Calculated properties

We ran GGA-PBE on Cs2LaYZn2Te6 (space group C2/m, no. 12) ([001] axis strained uniaxially by +1%) and found that its unit-cell edge length a is 17.25 Å, its lattice constant b is 4.514 Å, its unit-cell edge length c is 12.11 Å, its calculated density is 4.896 g/cm^3, its average nearest-neighbor distance is 2.979 Å and its shortest Zn nearest-neighbour distance is 2.666 Å.
We ran GGA-PBE on rhombohedral V$_{3}$S$_{2}$ (space group R32, #155) and found that its lowest zone-centre optic mode frequency (negative when imaginary) is 165.9 cm^-1.
When rock salt YN (space group Fm$\bar{3}$m, #225) is calculated with SCAN, the average volume per atom is 14.6 A^3/atom. Experimentally, YN (Fm-3m) has a volume of 14.50 Å³/atom (diffraction).
We ran mBJ on Zr3SiO8 (space group C2/m) and found that its calculated electronic band gap is 3.54 eV.
When B20 CoSi (space group P213) (-1.5% uniaxial strain along [110]) is calculated with GGA-PBEsol, the calculated density is 6.899 g/cm^3, the average nearest-neighbor distance is 2.289 Å, the shortest Si nearest-neighbour distance is 2.280 Å and the first-shell Si bond distance (max.) is 2.723 Å. As measured, unstrained CoSi (B20, P213) has a density of 6.5 g/cm³.
We ran PBEsol+D3 on β-BeO ((001) biaxial strain, ε$_{∥}$ = +2%, ε$_{⊥}$ = 0) and found that its E$_{strain}$ is 6.767 meV per atom and its average in-plane stress (tensile positive) is 7.665 GPa.
We ran GGA-PBEsol on cubic KLaHfTiO$_{6}$ (space group F$\bar{4}$3m, #216) (at 6 gigapascals) and found that its electron band mass is 0.58 m₀.
We ran GGA-PBEsol on monoclinic RhCo$_{6}$Ni (space group Pm, #6) and found that its E$_{f}$ is 0.05 eV/atom.
We ran GGA-PBEsol on hexagonal LiBaP (space group P$\bar{6}$2m, #189) and found that its second-order elastic constant C$_{13}$ is 30.41 GPa, its second-order elastic constant C$_{33}$ is 80.88 GPa and its second-order elastic constant C$_{44}$ is 31.20 GPa.
When orthorhombic BAl$_{2}$N$_{3}$ (space group Immm, #71) is calculated with PBE+D3(BJ), the hole effective mass (harmonic mean over directions) is 0.591 m₀.
We ran HSE06@PBE on a two-dimensional (2D) nanosheet of GeSn$_{3}$O$_{4}$ and found that its calculated electronic band gap is 3.41 eV.
When rhombohedral NaLiTa$_{2}$O$_{6}$ (space group R3, #146) (biaxial ε$_{∥}$ = -3%, (10$\bar{1}$0) plane) is calculated with AM05 (remark: doubtful), the hole effective mass (harmonic mean over directions) is 2.474 m₀.
When cubic ErP (space group Fm$\bar{3}$m, #225) is calculated with GGA-PBEsol, the density of states within about 0.2 eV of the Fermi energy is 7.862 states/eV per atom, the mean magnitude of the group velocity on the Fermi surface is 0.394 10⁵ m/s, the spin polarization P close to the Fermi level is -95.97 % and the max. atomic spin moment m$_{s}$ is 2.638 Bohr magnetons. Measurements on ErP (Fm-3m) find an ordered moment of 5.7 μB (powder, for Er, neutron diffraction).
We ran GGA-PBE on tetragonal Ba$_{2}$TiSnO$_{6}$ (space group P4/mmm, #123) ((110) biaxial strain, ε$_{∥}$ = -3%, ε$_{⊥}$ = 0) and found that its E$_{strain}$ is 31.30 meV per atom and its average in-plane stress (tensile positive) is -12.96 GPa.
When rutile IrO$_{2}$ is calculated with SCAN, the average volume per atom is 10.6 A^3/atom. Experimentally, it has a volume of 10.68 Å³/atom (diffraction).
We ran HSE06@PBE on tetragonal BaAl$_{2}$ZrO$_{6}$ (space group I$\bar{4}$2m, #121) and found that its calculated electronic band gap is 4.77 eV.
When tetragonal Ti$_{4}$NbN$_{5}$ (space group I4/m, #87) (biaxial ε$_{∥}$ = -1.5%, (001) plane) is calculated with GGA-PBE, the average volume per atom is 9.6 A^3/atom.
When hexagonal CsMgCl$_{3}$ (biaxial ε$_{∥}$ = -2.4%, (0001) plane) is calculated with GGA-PBE, the average volume per atom is 28.7 A^3/atom.
We ran GGA-PBE on rhombohedral ZnGeAs$_{2}$ (space group R3m, #160) and found that its calculated density is 5.045 g/cm^3, its average nearest-neighbor distance is 2.457 Å, its unit-cell edge length a is 4.075 Å, its unit-cell edge length c is 19.76 Å and its mean As-site bond distance (CN = 4) is 2.495 Å. In experiments on ZnGeAs2 (chalcopyrite, I-42d), the density is 5.32 g/cm³.
We ran GGA-PBE on monoclinic NaLi$_{7}$O$_{4}$ (space group Cm, #8) (remark: doubtful) and found that its hole effective mass (harmonic mean over directions) is 3.008 m₀.
We ran GGA-PBEsol on orthorhombic GeSiO$_{4}$ (space group C222$_{1}$, #20) ([010]–[100] shear strain: +3.6%) and found that its electron band mass is 0.54 m₀.
We ran revPBE+D3(BJ) on monoclinic SnSi$_{2}$O$_{6}$ (space group C2, #5) and found that its average volume per atom is 13.4 A^3/atom.
When hexagonal TiSiC$_{2}$ (space group P6$_{3}$mc, #186) (ε_[0001] = -1.5%, uniaxial) is calculated with PBE0, the calculated direct band gap is 2.812 eV.
When W2SiGe3 (space group Amm2) is calculated with PET-OMat-S (machine-learned potential), the average volume per atom is 15.0 A^3/atom.
We ran AM05 on tetragonal La$_{2}$NiIn$_{5}$Ga$_{5}$ (space group I$\bar{4}$m2, #119) (remark: doubtful: it includes the strain energy of another functional's geometry) and found that its E$_{f}$ is -0.30 eV/atom.
When rhombohedral GeSi$_{7}$ (space group R3m, #160) (biaxial ε$_{∥}$ = -1.6%, (0001) plane) is calculated with Tersoff (force field), the average volume per atom is 19.9 A^3/atom.
When KScSTe (space group R3m) is calculated with GGA-PBE, the average volume per atom is 27.8 A^3/atom.
When Co2Ir2NiCu3 (space group P1) (+0.8% biaxial strain in the (001) plane) is calculated with MACE-MPA-0 (machine-learned potential), the average volume per atom is 12.5 A^3/atom.
We ran vdW-DF-cx on rhombohedral InAlN$_{2}$ (space group R$\bar{3}$m, #166) and found that its calculated electronic band gap is 1.92 eV. In the lab, Al0.5In0.5N (alloy, wurtzite, P63mc) shows an optical gap of 2.56 eV (film, sputtered on sapphire, degenerate n-type 10^20-10^21 cm-3, Burstein-Moss shifted).
When Zn2SiGeP4 (space group Pc) is calculated with MS2 (remark: doubtful: it includes the strain energy of another functional's geometry), the E$_{f}$ is -0.25 eV/atom.
When TiNb3O8 (space group P2/m) (on the lattice of TiV3O8) is calculated with rVV10, the density of states within about 0.4 eV of the Fermi energy is 0.442 states/eV per atom.
When monoclinic GeSiN$_{2}$O (space group P2$_{1}$, #4) is calculated with LDA (remark: doubtful), the hole effective mass (harmonic mean over directions) is 2.012 m₀.